PBEsol predicts that Cu1 Ni1 Ru1 W1 (No. 47) has a near-Fermi-level density of states (DOS, window half-width ≈ 0.4 eV) of 0.727 states/eV per atom, a Hill-averaged shear modulus G$_H$ of 97.15 GPa, a VRH Young's modulus of 260.2 GPa, a formation energy referenced to the P4/mmm phases of WRuNi$_2$ and WRuCu$_2$ of 6.886 meV/atom, a ν (Hill average) of 0.339 and an isotropic aggregate V$_P$ of 5.473 km s⁻¹.
PBEsol predicts that copper on the nickel site (CuNi) in Co5 Ni1 S8 (No. 216) (1/4 substitution) has an energy of substitution of 0.42 eV.
r²SCAN predicts that Ga5 Ir1 Zr3(10$\bar{1}$0) surface (No. 189) (film thickness 5.7 Å) has a near-Fermi-level density of states (DOS, window half-width ≈ 0.2 eV) of 0.565 states/eV per atom.
PET-MAD-S 1.6 (machine-learned potential) predicts that As1 Cd1 Na1 (No. 216) has a cell volume per atom of 23.2 Å³ per atom. Experimentally, As1 Cd1 Na1 (Pnma) has a volume of 22.71 Å³/atom (diffraction).